Computed values

At the PET-OMat-S (machine-learned potential) level, Pt$_{8}$GeSi$_{7}$ (Pm) shows an average volume per atom of 16 Å^3/atom.
According to GGA-PBE, barium calcium titanium oxide (BaCaTi$_{2}$O$_{6}$) (P4mm) ((001) in-plane biaxial strain of -1%) has an average volume per atom of 13 Å^3/atom.
At the PET-MAD-S 1.6 (machine-learned potential) level, zinc-blende GaBi shows an average volume per atom of 32 Å^3/atom.
At the MACE-MPA-0 (machine-learned potential) level, PdPTe (Cm) (remark: doubtful: it relaxed to a cell whose proportions differ from the given one's by over 8%) shows an average volume per atom of 20 Å^3/atom.
According to PET-OMAD-S (machine-learned potential), Cd$_{2}$SeTe (R-3m) (+2.4% uniaxial deformation along [0001]) has an average volume per atom of 25 Å^3/atom.
According to rVV10, GeSSe (P-3m1) has an average volume per atom of 22 Å^3/atom.
At the PBE+D3(BJ) level, BiSbS2I2 (Pmn21) (+1.5% uniaxial strain along [100]) shows an average volume per atom of 29 Å^3/atom.
At the rev-vdW-DF2 level, iron selenide (FeSe) (P4/nmm) (+3% uniaxial deformation along [110]) (remark: doubtful) shows an average volume per atom of 18 Å^3/atom. In experiments on unstrained FeSe (P4/nmm), the volume is 19.68 Å³/atom (293 K, diffraction).
At the LDA level, the In-Ag-Cu compound In$_{2}$AgCu (P-6m2) shows an average volume per atom of 18 Å^3/atom.
According to GGA-PBE, rubidium vanadium oxide (RbVO$_{2}$) (P4/mmm) has an average volume per atom of 15 Å^3/atom.
According to MACE-MPA-0 (machine-learned potential), LaPbAlNbO$_{6}$ (F-43m) (at a pressure of 10 GPa) has an average volume per atom of 12 Å^3/atom.
At the WC level, rubidium tin fluoride (Rb$_{2}$SnF$_{6}$) (P-3m1) shows an average volume per atom of 17 Å^3/atom.
According to r²SCAN+rVV10, wurtzite InSb ((0001) in-plane biaxial strain of -1.5%) has an average volume per atom of 34 Å^3/atom. In the lab, unstrained InSb (F-43m) shows a volume of 33.98 Å³/atom (diffraction).
At the LDA level, ZnSiN$_{2}$ (P3m1) ((0001) in-plane biaxial strain of +2.4%) shows an average volume per atom of 11 Å^3/atom.
According to GGA-PBE, cubic SbNa$_{3}$ (Fm-3m) has an average volume per atom of 27 Å^3/atom. When SbNa3 (P63/mmc) is measured, the volume is 29.48 Å³/atom (diffraction).
According to PET-OMAD-S (machine-learned potential), the Al-Ga-Bi compound Al$_{3}$GaBi$_{4}$ (P-43m) has an average volume per atom of 32 Å^3/atom.
According to PBEsol+D3(BJ), lithium copper hydride (LiCuH$_{2}$) (P4/mmm) has an average volume per atom of 7 Å^3/atom.
At the r²SCAN level, the Ru-Rh compound Ru$_{9}$Rh (P-6m2) ((0001) in-plane biaxial strain of -3%) shows an average volume per atom of 13 Å^3/atom.
At the MACE-MPA-0 (machine-learned potential) level, the Cu-Co-Ni compound CuCo$_{4}$Ni$_{3}$ (P-4m2) shows an average volume per atom of 11 Å^3/atom.
At the PET-OMAD-S (machine-learned potential) level, HfTi$_{3}$Si$_{3}$Ge (Pm) shows an average volume per atom of 15 Å^3/atom.
According to LDA, Bi$_{8}$Se$_{3}$Te (P3m1) has an average volume per atom of 31 Å^3/atom.
According to MACE-MPA-0 (machine-learned potential), MgLu2Al (Fm-3m) has an average volume per atom of 24 Å^3/atom.
According to r²SCAN, hafnium zirconium titanium nitride (Hf$_{3}$Zr$_{2}$TiN$_{6}$) (C2/m) (+1.2% uniaxial deformation along [001]) has an average volume per atom of 12 Å^3/atom.
At the PET-OMAD-S (machine-learned potential) level, indium gallium antimonide (InGaSb$_{2}$) (P3m1) (at a pressure of 6 GPa) shows an average volume per atom of 28 Å^3/atom.